Computed values

DFT (PBE) run on InGa2As3 (No. 44), +4.5% axial strain along [001] at fixed cross-section finished: mean distance to the nearest neighbour = 2.553 Å, shortest distance from In to its first shell of neighbours = 2.684 Å, longest distance from In to its first shell of neighbours = 2.714 Å
r2SCAN meta-GGA run on Ga4SiO8 (No. 12), 1.5 GPa finished: volume = 10.4 Å³/atom
PET-MAD-S 1.6 (machine-learned potential) run on wurtzite CdS (No. 186) finished: elastic constant C44 = 12.45 GPa, Poisson's ratio (Hill average) = 0.388, longitudinal speed of sound in a polycrystal = 4.140 km/s, transverse speed of sound in a polycrystal = 1.774 km/s, elastic Debye temperature = 203.2 K; vs measured: C44 14.7 GPa (hexagonal, single crystal, 293 K, ultrasonic), Poisson's ratio 0.364 (isotropic average of measured elastic constants), longitudinal speed of sound 4.24 km/s (wurtzite), transverse speed of sound 1800 m/s (hexagonal, class 6mm, piezoelectrically stiffened shear mode v4D), Debye temperature 210 K (300 K)
DFT (PBEsol) run on BaCrSb2 (No. 139), under uniaxial strain of -2.25% in the [001] direction finished: density of states within about 0.2 eV of the Fermi level = 0.777 states/eV per atom, largest spin moment on one atom = 3.006 μB, energy relative to the unstrained cell = 1.762 meV/atom, uniaxial stress, positive in tension = -0.776 GPa
DFT (PBEsol) run on Mg3ZnO4 (No. 123), 2.5 GPa finished: volume = 9.3 Å³/atom
PET-OMAD-S+D3(BJ) (machine-learned potential) run on Mg3SeTe2 (P3m1) finished: elastic constant C44 = 8.58 GPa
HSE06@PBE run on Ga5AlN6 (Cm), at 5 GPa finished: calculated band gap = 3.52 eV
PBE+D3(BJ) run on GeSiAs2Cl2 (No. 25) (remark: doubtful) finished: density of states within about 0.2 eV of the Fermi level = 0.473 states/eV per atom
DFT (PBEsol) run on VNbO4 (No. 113), spin-restricted finished: density of states within about 0.4 eV of the Fermi level = 0.722 states/eV per atom, energy relative to the ferromagnetic start = 265.6 meV per V atom
r2SCAN meta-GGA run on orthorhombic BaTiO3 finished: calculated band gap = 2.68 eV; vs measured: BaTiO3 (P4mm): band gap 3.3 eV
rSCAN run on TaN (No. 186) (remark: doubtful: it includes the strain energy of another functional's geometry) finished: energy relative to the P-62m structure = 447.7 meV/atom
DFT (PBE) run on WGeSi (No. 63), (010) in-plane biaxial strain of +2% finished: energy relative to the unstrained cell = 14.55 meV/atom, mean in-plane stress, positive in tension = 8.210 GPa